{"compound": "GeSi2", "space_group": "P3m1", "method": "DFT (r2SCAN)", "electron effective mass m* [m0]": 0.27}
{"compound": "rock-salt CsF", "system": "4 GPa", "method": "DFT-LDA", "mean atomic volume [Å3/atom]": 22.7, "lab value": "CsF (Fm-3m) at ambient pressure: volume 27.11 Å³/atom (diffraction)"}
{"compound": "WTaTi", "space_group": "Imma", "method": "DFT (PBE)", "remark": "doubtful: it includes the strain energy of another functional's geometry", "ΔHf [eV/atom]": 0.00}
{"compound": "NbN", "space_group": "I41md", "system": "-1.5% biaxial strain in the (001) plane", "method": "DFT (PBE)", "remark": "without LO-TO splitting", "highest optical phonon frequency at Γ [cm-1]": 579}
{"compound": "Ga2TeSe", "space_group": "P-3m1", "system": "-3.6% uniaxial strain along [0001]", "method": "r2SCAN+D4", "strain energy per atom [meV/atom]": 3.583, "stress along the uniaxial loading direction (positive for tension) [GPa]": -1.137}
{"compound": "Li2TaNbO6", "space_group": "P4/m", "method": "DFT (r2SCAN)", "mean atomic volume [Å3/atom]": 11.3}
{"compound": "CuIn5S8", "space_group": "F-43m", "method": "DFT (PBEsol)", "remark": "doubtful: the gap is so narrow that the bands may be crossed or inverted", "computed Eg^dir [eV]": 0.221, "lab value": "CuIn5S8 (alloy, Fd-3m): smallest direct gap 1.62 eV (300 K, photoresponse edge of a surface barrier)"}
{"compound": "Cd3Ni4Ge3", "space_group": "P2/m", "system": "5 GPa", "method": "DFT (PBEsol)", "computed band gap Eg [eV]": 0.00}
{"compound": "Hf2SrBaO6", "space_group": "P4/mmm", "system": "(100)-plane biaxial strain: +1%", "method": "SevenNet-0 (machine-learned potential)", "mean atomic volume [Å3/atom]": 14.7}
{"compound": "Hf2Nb2TiC5", "space_group": "I4mm", "method": "LDA (VWN)", "mean density of states in a window of roughly ±0.2 eV centred on EF [states/eV per atom]": 0.283}
{"compound": "V6O7F5", "space_group": "Amm2", "system": "Amm2 order with 43% unlike pairs", "method": "DFT (r2SCAN)", "net magnetization [μ_B/atom]": 0.61}
{"compound": "rutile (TiO2)", "method": "DFT (PBE)", "K0 [GPa]": 207, "lab value": "bulk modulus 209 GPa (rutile, from high-pressure experiments)"}
{"compound": "BiCu", "space_group": "P63/mmc", "system": "+2.4% uniaxial deformation along [1-100]", "method": "DFT (PBEsol)", "mean density of states in a window of roughly ±0.2 eV centred on EF [states/eV per atom]": 0.404, "avg. Fermi velocity vF [10⁵ m/s]": 8.726, "strain energy per atom [meV/atom]": 2.436, "stress along the uniaxial loading direction (positive for tension) [GPa]": 1.760}
{"compound": "BaTiTe2H2", "space_group": "Pmm2", "system": "+1.5% biaxial strain in the (100) plane", "method": "SevenNet-0 (machine-learned potential)", "lowest optical phonon frequency at Γ (imaginary shown as negative) [cm-1]": -104.5}
{"compound": "Li2SrSnS4", "space_group": "I-42m", "system": "+2.4% uniaxial strain along [100]", "method": "DFT (PBE)", "electron effective mass m* [m0]": 0.48}
{"compound": "pyrochlore Ru2Cd2O7", "method": "SevenNet-l3i5 (machine-learned potential)", "remark": "without LO-TO splitting", "highest optical phonon frequency at Γ [cm-1]": 639}
{"compound": "Al2Cu3Ni3", "space_group": "P-4m2", "method": "DFT (PBE)", "remark": "doubtful: it includes the strain energy of another functional's geometry", "ΔHf [eV/atom]": -0.33}
{"compound": "In2FeS4", "space_group": "Fd-3m", "method": "DFT (PBEsol)", "mean density of states in a window of roughly ±0.4 eV centred on EF [states/eV per atom]": 0.378, "spin polarization around the Fermi energy [%]": -90.87, "largest atomic spin magnetic moment [μ_B]": 3.054}
{"compound": "alpha′-InAg3", "space_group": "Pm-3m", "method": "revPBE", "avg. Fermi velocity vF [10⁵ m/s]": 11.69}
{"compound": "Bi2Te2Se", "system": "sheet", "method": "HSE06@PBE", "electron affinity (EA) [eV]": 4.30}
{"compound": "NaAgClBr", "space_group": "R3m", "method": "DFT (PBEsol)", "low-frequency dielectric constant": 9.1}
{"compound": "Ni3Pd", "space_group": "Cmmm", "system": "-0.5% uniaxial deformation along [001]", "method": "MEAM (force field)", "strain energy per atom [meV/atom]": 0.204, "stress along the uniaxial loading direction (positive for tension) [GPa]": -1.087}
{"compound": "InPO4", "space_group": "Pnma", "system": "+1.2% uniaxial deformation along [010]", "method": "PET-OMAD-S (machine-learned potential)", "strain energy per atom [meV/atom]": 0.727, "stress along the uniaxial loading direction (positive for tension) [GPa]": 1.520}
{"compound": "4H-SiC", "space_group": "P63mc", "system": "at 5 GPa", "method": "DFT (PBE)", "remark": "without LO-TO splitting", "highest optical phonon frequency at Γ [cm-1]": 916, "lab value": "SiC (3-layer polytype, F-43m) at ambient pressure: highest zone-centre phonon 795 cm⁻¹ (Raman)"}